Sr$_{2}$PtSn$_{6}$(0001) surface (P$\bar{3}$m1, #164), 12.0 Å film
functional: v2-sregTM
calculated energy gap: 0.00 eV

orthorhombic antiperovskite Sr$_{3}$SiO(001) surface, 7.0 Å film
functional: AM05
remark: doubtful
calculated energy gap: 0.62 eV
observed: bulk Sr3SiO (Pnma): band gap = 0.84 eV (powder, diffuse reflectance)